Simulation summary

tetragonal W2FePt9 [P4/mmm] by PET-OMat-S (machine-learned potential) -> elastic constant C44 112.1 GPa, Hill-averaged Poisson ratio 0.337, aggregate compressional wave velocity V_P 4.259 km/s, S-wave velocity of the polycrystalline material 2.113 km/s, elastic Debye temperature θ_D 283.9 K
hexagonal Y8Pd [P-62m] by SevenNet-l3i5 (machine-learned potential) -> elastic constant C44 12.64 GPa, Hill-averaged Poisson ratio 0.372, aggregate compressional wave velocity V_P 3.511 km/s, S-wave velocity of the polycrystalline material 1.583 km/s, elastic Debye temperature θ_D 170.2 K
BaOsGeO6 [P312] by SevenNet-l3i5 (machine-learned potential) -> elastic constant C44 31.49 GPa, Hill-averaged Poisson ratio 0.337, aggregate compressional wave velocity V_P 4.682 km/s, S-wave velocity of the polycrystalline material 2.321 km/s, elastic Debye temperature θ_D 315.1 K
La2Ni2SnSiAs2 [P4mm] by PET-OMat-S (machine-learned potential) -> elastic constant C44 24.77 GPa, Hill-averaged Poisson ratio 0.293, aggregate compressional wave velocity V_P 4.254 km/s, S-wave velocity of the polycrystalline material 2.301 km/s, elastic Debye temperature θ_D 274.6 K
Ta2W2Ir [I4/mmm] by PET-OMat-S (machine-learned potential) -> elastic constant C44 93.62 GPa, Hill-averaged Poisson ratio 0.369
cubic Ir2CdGa [Fm-3m] by r²SCAN -> elastic constant C44 65.55 GPa, Hill-averaged Poisson ratio 0.367, aggregate compressional wave velocity V_P 4.406 km/s, S-wave velocity of the polycrystalline material 2.018 km/s, elastic Debye temperature θ_D 273.2 K
cubic ScAgCd2 [Fm-3m] by LDA -> elastic constant C44 83.66 GPa, Hill-averaged Poisson ratio 0.334
tetragonal ordered Hf0.8Zr0.2Mn [P4/mmm] by PET-OMat-S (machine-learned potential) -> elastic constant C44 41.00 GPa, Hill-averaged Poisson ratio 0.332, aggregate compressional wave velocity V_P 4.222 km/s, S-wave velocity of the polycrystalline material 2.119 km/s, elastic Debye temperature θ_D 280.8 K
Ti9Mn3CN2 [P-3m1] by MACE-MPA-0 (machine-learned potential) -> elastic constant C44 75.72 GPa, Hill-averaged Poisson ratio 0.285, aggregate compressional wave velocity V_P 6.917 km/s, S-wave velocity of the polycrystalline material 3.792 km/s, elastic Debye temperature θ_D 524.6 K
GeSi5 [R32] by GFN1-xTB (tight binding) -> elastic constant C44 33.75 GPa, Hill-averaged Poisson ratio 0.276, theoretical Vickers hardness (H_v, empirical model) 6.513 GPa, aggregate compressional wave velocity V_P 7.274 km/s, S-wave velocity of the polycrystalline material 4.046 km/s, elastic Debye temperature θ_D 476.1 K
trigonal Co2Cu7 [P-31m] by MACE-MPA-0 (machine-learned potential) -> elastic constant C44 47.84 GPa, Hill-averaged Poisson ratio 0.319, aggregate compressional wave velocity V_P 4.931 km/s, S-wave velocity of the polycrystalline material 2.541 km/s, elastic Debye temperature θ_D 372.9 K
MgHg5SeTe5 [P3m1] by PET-OMat-S (machine-learned potential) -> elastic constant C44 12.32 GPa, Hill-averaged Poisson ratio 0.307, aggregate compressional wave velocity V_P 2.748 km/s, S-wave velocity of the polycrystalline material 1.449 km/s, elastic Debye temperature θ_D 147.1 K
rhombohedral Sc5YGaN7 [R3m] by PET-OMat-S (machine-learned potential) -> elastic constant C44 91.40 GPa, Hill-averaged Poisson ratio 0.258, aggregate compressional wave velocity V_P 8.190 km/s, S-wave velocity of the polycrystalline material 4.677 km/s, elastic Debye temperature θ_D 681.2 K
tetragonal Ag5HCl4 [I4/mmm] by PBEsol -> elastic constant C44 4.43 GPa, Hill-averaged Poisson ratio 0.424, aggregate compressional wave velocity V_P 2.900 km/s, S-wave velocity of the polycrystalline material 1.056 km/s, elastic Debye temperature θ_D 134.8 K
cubic IrGe2 [Fm-3m] by r²SCAN -> elastic constant C44 29.47 GPa, Hill-averaged Poisson ratio 0.423, aggregate compressional wave velocity V_P 4.223 km/s, S-wave velocity of the polycrystalline material 1.546 km/s, elastic Debye temperature θ_D 202.0 K
tetragonal Ag5Cu3 [I4mm] by EAM (force field) -> elastic constant C44 53.91 GPa, Hill-averaged Poisson ratio 0.369, aggregate compressional wave velocity V_P 4.037 km/s, S-wave velocity of the polycrystalline material 1.841 km/s, elastic Debye temperature θ_D 248.0 K
tetragonal uranium diantimonide [P4/nmm] by MACE-MPA-0 (machine-learned potential) (remark: not the ground state) -> elastic constant C44 18.95 GPa, Hill-averaged Poisson ratio 0.321, aggregate compressional wave velocity V_P 3.444 km/s, S-wave velocity of the polycrystalline material 1.768 km/s, elastic Debye temperature θ_D 196.9 K
tetragonal TiRh4In3 [I4/mmm] by MACE-MPA-0 (machine-learned potential) (remark: doubtful: it relaxed to a cell whose proportions differ from the given one's by over 8%) -> elastic constant C44 75.22 GPa, Hill-averaged Poisson ratio 0.401, aggregate compressional wave velocity V_P 4.030 km/s, S-wave velocity of the polycrystalline material 1.636 km/s, elastic Debye temperature θ_D 216.6 K
hexagonal Rb2NaP [P63/mmc] by SevenNet-0 (machine-learned potential) -> elastic constant C44 9.30 GPa, Hill-averaged Poisson ratio 0.306, aggregate compressional wave velocity V_P 2.931 km/s, S-wave velocity of the polycrystalline material 1.550 km/s, elastic Debye temperature θ_D 158.0 K
trigonal BeCd5S4Te2 [P3m1] by PBEsol -> elastic constant C44 13.96 GPa, Hill-averaged Poisson ratio 0.360, aggregate compressional wave velocity V_P 3.924 km/s, S-wave velocity of the polycrystalline material 1.833 km/s, elastic Debye temperature θ_D 208.0 K
rutile germanium dioxide [P42/mnm] by MACE-MPA-0 (machine-learned potential) -> elastic constant C44 138.6 GPa, Hill-averaged Poisson ratio 0.238, aggregate compressional wave velocity V_P 7.955 km/s, S-wave velocity of the polycrystalline material 4.666 km/s, elastic Debye temperature θ_D 721.4 K [experimental value: C44 = 161.5 GPa (rutile structure, 298 K), Poisson's ratio = 0.26 (tetragonal), longitudinal speed of sound = 8.56 km/s (rutile, 298 K), transverse speed of sound = 4.9 km/s (rutile, 298 K), Debye temperature = 773.3 K (rutile, 293 K, from elastic constants, Hill average of single-crystal elastic constants, ultrasonic pulse)]
tetragonal Mo2CrPtN [P4/mmm] by MACE-MPA-0 (machine-learned potential) -> elastic constant C44 115.4 GPa, Hill-averaged Poisson ratio 0.322, aggregate compressional wave velocity V_P 6.128 km/s, S-wave velocity of the polycrystalline material 3.143 km/s, elastic Debye temperature θ_D 444.2 K
tetragonal VRuPd2 [P4/mmm] by PET-OMat-S (machine-learned potential) -> elastic constant C44 137.7 GPa, Hill-averaged Poisson ratio 0.276, aggregate compressional wave velocity V_P 5.834 km/s, S-wave velocity of the polycrystalline material 3.244 km/s, elastic Debye temperature θ_D 443.8 K
trigonal Sr2CdZnO2Se2 [P3m1] by MACE-MPA-0 (machine-learned potential) -> elastic constant C44 18.89 GPa, Hill-averaged Poisson ratio 0.309, aggregate compressional wave velocity V_P 3.900 km/s, S-wave velocity of the polycrystalline material 2.052 km/s, elastic Debye temperature θ_D 242.1 K
HgSe [R3m], on the lattice of CdSe by r²SCAN -> elastic constant C44 10.39 GPa, Hill-averaged Poisson ratio 0.398, aggregate compressional wave velocity V_P 3.023 km/s, S-wave velocity of the polycrystalline material 1.244 km/s, elastic Debye temperature θ_D 136.5 K [experimental value: unstrained HgSe (F-43m): Poisson's ratio = 0.361 (isotropic average of measured elastic constants), Debye temperature = 151 K]
tetragonal V5ReRu4 [P4/mmm] by MACE-MPA-0 (machine-learned potential) -> elastic constant C44 98.84 GPa, Hill-averaged Poisson ratio 0.359, aggregate compressional wave velocity V_P 5.661 km/s, S-wave velocity of the polycrystalline material 2.656 km/s, elastic Debye temperature θ_D 372.0 K
rhombohedral B7P2AsSb4 [R3m] by PET-MAD-S 1.6 (machine-learned potential) -> elastic constant C44 90.31 GPa, Hill-averaged Poisson ratio 0.186, theoretical Vickers hardness (H_v, empirical model) 15.01 GPa, aggregate compressional wave velocity V_P 6.950 km/s, S-wave velocity of the polycrystalline material 4.318 km/s, elastic Debye temperature θ_D 567.6 K
Ag2Au [P-3m1] by PET-OMat-S (machine-learned potential) -> elastic constant C44 20.43 GPa, Hill-averaged Poisson ratio 0.407, aggregate compressional wave velocity V_P 3.154 km/s, S-wave velocity of the polycrystalline material 1.250 km/s, elastic Debye temperature θ_D 161.5 K
BaY2FeO6 [R-3] by MACE-MPA-0 (machine-learned potential) -> elastic constant C44 12.26 GPa, Hill-averaged Poisson ratio 0.349, aggregate compressional wave velocity V_P 4.635 km/s, S-wave velocity of the polycrystalline material 2.233 km/s, elastic Debye temperature θ_D 298.3 K
trigonal LaSnTe3 [P-31m] by MACE-MPA-0+D3(BJ) (machine-learned potential) -> elastic constant C44 13.63 GPa, Hill-averaged Poisson ratio 0.282
Cd2Mg2SSe3 [P3m1] by PET-OMAD-S (machine-learned potential) -> elastic constant C44 12.02 GPa, Hill-averaged Poisson ratio 0.377, aggregate compressional wave velocity V_P 4.005 km/s, S-wave velocity of the polycrystalline material 1.781 km/s, elastic Debye temperature θ_D 201.3 K
trigonal Nb2Mn [P-3m1] by PET-OMat-S (machine-learned potential) -> elastic constant C44 75.18 GPa, Hill-averaged Poisson ratio 0.359, aggregate compressional wave velocity V_P 5.610 km/s, S-wave velocity of the polycrystalline material 2.630 km/s, elastic Debye temperature θ_D 351.4 K